DFT results

We ran DFT-PBEsol on Ti2TaVMo2 (space group Imm2) (1/1 SL) and found that its formation energy is 0.10 eV per atom. We ran PET-OMAD-S (machine-learned potential) on AgPtCuAl (space group P4/mmm) (1 + 1 superlattice) and found that its formation energy is -0.40 eV per atom. When SrLaPd4Ge4 (space group Pmmn) (2/2 SL) is calculated with DFT-PBE, the formation energy is -0.77 eV per atom. When a two-dimensional structure of Bi2Se2Te (bilayer, parallel stacking, Se over Te) is calculated with DFT-PBE, the computed band gap is 0.81 eV. When Al3Ga3P2As2Sb2 (space group Pc) (2/2 SL) is calculated with PET-OMAD-S (machine-learned potential), the formation energy is -0.27 eV per atom. When Pt3Pb2TeS (space group R3m) is calculated with DFT-PBEsol, the volume is 21.9 Å³ per atom. When a two-dimensional structure of Zn2AsBr (2L, θ = 180°, Br atop As) is calculated with PBE+D3(BJ), the lattice constant a is 4.117 Å, the mean distance to the nearest neighbour is 2.447 Å, the height between the outermost atoms is 10.88 Å and the spacing of the two layers' centres is 7.260 Å. When a two-dimensional structure of TaS2 (tantalum disulfide) (2L, θ = 180°, S atop Ta) is calculated with r2SCAN+D3(BJ), the lattice constant a is 3.369 Å, the mean distance to the nearest neighbour is 2.466 Å, the height between the outermost atoms is 9.064 Å and the spacing of the two layers' centres is 6.030 Å. We ran rev-vdW-DF2 on a two-dimensional structure of WTe2 (tungsten ditelluride) (bilayer, parallel stacking, Te over W) (remark: doubtful) and found that its electron affinity is 3.86 eV. When La2SbF2Cl (space group P4mm) is calculated with DFT-PBE, the formation energy is -2.68 eV per atom. When wurtzite mercury telluride is calculated with DFT-r2SCAN, the volume is 35.6 Å³ per atom. Measurements on HgTe (F-43m) find a volume of 34.01 Å³/atom (diffraction). We ran LDA (VWN) on a two-dimensional structure of BiSbSe2Te (bilayer, parallel stacking, Se over Te) and found that its computed band gap is 0.57 eV.